First-principles data

Task: estimate the optPBE-vdW result for Hg3Cd2Se5 (R3m).
Answer: formation energy -0.31 eV/atom

Task: estimate the DFT-LDA result for W₃N₂ (R3̄m).
Answer: cell volume per atom 11.1 A^3/atom

Experimentally, unstrained BN (F-43m) has a volume of 5.91 Å³/atom (diffraction).
Q: What does PET-OMat-S (machine-learned potential) give for wurtzite BN (under biaxial strain of -0.5% in the (112̄0) plane)?
A: The cell volume per atom is 5.9 A^3/atom.

Task: estimate the r²SCAN result for NbVN2 (Pmm2) (1 + 1 superlattice).
Answer: cell volume per atom 9.7 A^3/atom

Task: estimate the GGA-PBEsol result for Cd₄Zn₃Se₇ (R3m) (remark: without LO-TO splitting).
Answer: highest phonon wavenumber at q = 0 (without LO–TO splitting) 232 cm-1

Task: estimate the GGA-PBEsol result for InGaB2P4 (Amm2).
Answer: density of states within about 0.2 eV of the Fermi energy 0.019 states/eV per atom, Voigt–Reuss–Hill shear modulus 65.50 GPa, polycrystalline Young's modulus (Hill) 163.2 GPa, Poisson's ratio νH in the Hill approximation 0.246, empirically predicted hardness HV 9.891 GPa and longitudinal wave velocity of the polycrystalline aggregate 6.854 km s⁻¹

Task: estimate the GGA-PBEsol result for Ta₄SiC₂As (P6̄m2).
Answer: bulk modulus B 239 GPa

Task: estimate the r²SCAN result for Cs₂MoF₅ (P4/mmm) (under biaxial strain of +1.5% in the (001) plane) (remark: not the ground state).
Answer: cell volume per atom 23.6 A^3/atom

Q: What does r²SCAN give for SbSeO (I4/mmm) (using the SbSO cell parameters) (remark: without LO-TO splitting)?
A: The highest phonon wavenumber at q = 0 (without LO–TO splitting) is 416 cm-1.

Q: What does HISS give for Nb₂PtAl₃ (Cmmm)?
A: The calculated E_gap is 0.00 eV.

Task: estimate the GGA-PBEsol result for InGaS₂ (Pmn2₁) (-0.8% uniaxial strain parallel to [010]) (remark: doubtful: it relaxed to a cell whose proportions differ from the given one's by over 8%; without LO-TO splitting).
Answer: highest phonon wavenumber at q = 0 (without LO–TO splitting) 358 cm-1

Task: estimate the r²SCAN0 result for stannite Cu₂ZnSnS₄ (+1.5% uniaxial strain parallel to [100]).
Answer: calculated smallest direct gap 1.984 eV